LiIn (Pm-3m, #221) by PBEsol -> compression modulus 36 GPa [lab value: bulk modulus 46 GPa (β-brass type, high-pressure phase, zero-pressure value from compression data)]
KAgTe (P4/nmm, #129), +1.5% strain along the [100] axis, no transverse cell relaxation by PET-MAD-S 1.6+D3(BJ) (machine-learned potential) -> strain energy 1.022 meV atom⁻¹, tension-positive uniaxial stress 0.748 GPa
Sr2GaTaO6 (I4/m, #87), -2% [001] uniaxial strain by PBEsol -> cell length a 5.588 Å, unit cell dimension c 7.777 Å, density 7.138 g cm⁻³, mean nearest-neighbor separation 2.089 Å, distance from oxygen to the closest atom in its first coordination shell 1.928 Å, maximum first-shell O–neighbour separation r_max 1.996 Å [lab value: unstrained Sr2GaTaO6 (I4/m): a = 5.575, c = 7.895 Å (295 K, neutron powder diffraction)]
AlN (F-43m, #216) by PBE+D3(BJ) -> average high-frequency dielectric constant 4.582, orientationally averaged refractive index in the long-wavelength limit 2.141, ne − no 0.000 [lab value: electronic permittivity 4.2 (zinc blende); AlN (P63mc): refractive index 2.15 (infrared)]